Calculated properties

DFT-r2SCAN gives a neutral vacancy on the S sublattice (VS) in α-lanthanum disulfide (space group P21/c, #14) (4e site (0.5, 0.65, 0.4), under S-rich conditions) a unrelaxed formation energy of 1.37 eV and a change of net moment of 0.0 μB.

DFT-r2SCAN gives BaCu3O4 (space group Cmmm) a formation energy of -1.31 eV/atom.

r2SCAN with HSE06 band edges predicts that Cl on O's site in SrWO4 (space group P4/nbm) (remark: further charges may be stable) has a unpaired electrons (charge +1) of 0.00 and a unpaired electrons (charge 0) of 1.

r2SCAN+rVV10 with HSE06 band edges gives a vacancy on the C sublattice (VC) in Rb2(C6HO4Cl2)2(C6H2O4Cl2)·6H2O (space group P-1, #2) (crystallographic site 2i, (x, y, z) = (0.48, 0.1, 0.15)) a transition level above valence band (+1/0) of 0.47 eV and a transition level below conduction band (+1/0) of 1.56 eV.

DFT-r2SCAN gives the (1 1 1) surface plane of Ga8As7N (space group F-43m, #216) (3 Ga termination above 4 As and, on the other side, Ga termination above As3N) a mean surface energy of 0.99 J/m² and a mean tensile surface stress averaged over directions of 1.3 N/m.

r2SCAN+rVV10 predicts that GdHBrCl (space group P-3m1) has a formation energy of -1.91 eV/atom.

DFT-r2SCAN gives the (1 0 0) surface plane of BaZrSiO5 (space group C2/c, #15) (O termination above O and BaZrSiO, from the bulk band edges) an electron affinity of 1.63 eV.

DFT-HSE06 gives the Hf self-interstitial (Hf_i) in Hf3O3N2 (space group Cm, #8) a transition level above valence band (+4/+3) of 2.71 eV, a transition level below conduction band (+4/+3) of 1.84 eV, a transition level above valence band (+3/+2) of 2.93 eV, a transition level below conduction band (+3/+2) of 1.62 eV, a transition level above valence band (+2/+1) of 3.19 eV and a transition level below conduction band (+2/+1) of 1.35 eV.

DFT-HSE06 gives the (1 0 1) surface plane of Mg4NiO5 (space group C2/m, #12) (Mg4NiO5 termination above Mg4NiO5, from the bulk band edges) an ionization potential of 5.59 eV.

DFT-r2SCAN gives the (1 0 0) surface plane of double perovskite BaLaMn2O6 (Mn2O4 termination above BaLaO2) a work function of 6.05 eV.

DFT-HSE06 gives the (1 0 0) surface plane of alpha-germanium selenide (Ge termination above Se, from the bulk band edges) an electron affinity of 3.62 eV. When GeSe (Pnma) is measured, the electron affinity is 4.27 eV (ionisation energy less the band gap).

DFT-HSE06 predicts that a Se-on-Zn antisite defect (SeZn) in Zn4SeS3 (space group P-43m, #215) has an emission width at 300 K (hole capture at charge -1) of 0.64 eV.

DFT-HSE06 gives the (0 0 1) surface plane of palladium(II) disulfate (space group P21/c, #14) (O (out of SO3) termination above SO2 (out of SO3) and O, from the bulk band edges) an electron affinity of 5.44 eV.

CCSD(T) embedded in RPA+ predicts that Be migration by the interstitial mechanism in ZnO (wurtzite, charge +2) (remark: this method missed its lab check) has a migration barrier (within the (0 0 1) plane) of 0.73 eV.

DFT-r2SCAN predicts that the (0 0 1) surface plane of dicalcium ruthenate (space group Pbca, #61) (O termination above Ca, from the bulk band edges) has an electron affinity of 2.09 eV.

DFT-r2SCAN gives the (0 0 1) surface plane of Rh2VSn (space group I4/mmm, #139) (half a layer of Rh termination above VSn) a tensile surface stress averaged over directions of 2.4 N/m.

DD-RSH-CAM predicts that the H interstitial (H_i) in SrBi2O4 (space group C2/m, #12) has a transition level above valence band (+1/-1) of 4.24 eV and a transition level below conduction band (+1/-1) of 0.56 eV.

DFT-r2SCAN predicts that the (1 1 1) surface plane of YRuGa3 (space group Pm-3m, #221) (half a layer of Y termination above 3 Ga) has a work function of 3.31 eV.

DFT-HSE06 predicts that the (001) surface of beta-Li3TaO4 (space group C2/c) (ending in Li3TaO4 over Li3TaO4, from the bulk band edges) has an ionization potential of 7.76 eV.

r2SCAN with HSE06 band edges gives substitutional Ti on the Si site (TiSi) in gamma-silicon nitride (space group Fd-3m, #227) (8a (0.12, 0.12, 0.12)) an emission width at 300 K (hole capture at charge -1) of 0.67 eV.

DFT-r2SCAN gives a neutral vacancy on the Mo sublattice (VMo) in scandium molybdate (space group Pbcn, #60) (Mo-rich chemical potential, lattice site 4c, frac. coords. [0, 0.98, 0.25]) a unrelaxed formation energy of 18.42 eV and a change of net moment of 2 μB.

PBE0 predicts that substitutional Sc on the Zr site (ScZr) in monoclinic zirconia (remark: the host may rearrange around Sc_Zr(+1)) has a transition level above valence band (+1/0) of 0.73 eV.

r2SCAN+U predicts that the (1 0 0) surface plane of Na2VO(P2O7) (space group P21/c, #14) (O (out of NaO) termination above Na (out of NaO) and OP) has an outer atoms move out from slab middle (O) of 0.02 Å.

r2SCAN with HSE06 band edges predicts that a vacancy on the Zr sublattice (VZr) in Zr3SiO8 (space group I-42m, #121) (Wyckoff 4d, x = 0, y = 0.5, z = 0.25) (remark: further charges may be stable) has a transition level above valence band (+1/0) of 1.47 eV, a transition level below conduction band (+1/0) of 4.19 eV, a transition level above valence band (0/-1) of 1.67 eV, a transition level below conduction band (0/-1) of 3.99 eV, a transition level above valence band (-1/-3) of 1.69 eV and a transition level below conduction band (-1/-3) of 3.96 eV.

r2SCAN with HSE06 band edges predicts that substitutional N on the Se site (NSe) in PtSnSe (space group Pca21, #29) has a unpaired electrons (charge 0) of 1 and a unpaired electrons (charge -1) of 0.00.

DFT-HSE06 predicts that the (3 1 1) surface plane of Ba2ZnF6 (space group Cmce, #64) (half a layer of F termination above 2 F and 2 F, from the bulk band edges) has an ionization potential of 8.67 eV.

r2SCAN+rVV10 predicts that the (0 0 1) surface plane of Ag2CuAsSe4 (space group I-4, #82) (half a layer of Se termination above AgCu) has a work function of 5.07 eV.

PBE0 gives an oxygen–zirconium divacancy (VO–VZr) in HZO (space group Pc, #7) (ordered arrangement of the alloy atoms) a transition level above valence band (-2/-3) of 5.43 eV and a transition level above valence band (-3/-4) of 5.76 eV.

DFT-r2SCAN predicts that the (1 3 0) surface plane of V4Si2C (space group Pbam, #55) (V termination above V and V) has a surface energy of 2.66 J/m2.

r2SCAN with HSE06 band edges predicts that substitutional C on the O site (CO) in delafossite YCuO2 (space group R-3m, #166) has an emission width at 300 K (hole capture at charge -1) of 0.43 eV.

DFT-r2SCAN predicts that the (0 0 1) surface plane of Sr11Mg2Si10 (space group C2/m, #12) (Sr termination above Sr and Si) has a work function of 2.36 eV.

DFT-r2SCAN predicts that the (112) surface of Rh2CrSn (space group I4/mmm) (ending in Rh2CrSn over Rh2CrSn) has a moment within spheres of topmost atoms (Cr) of 3.39 μB.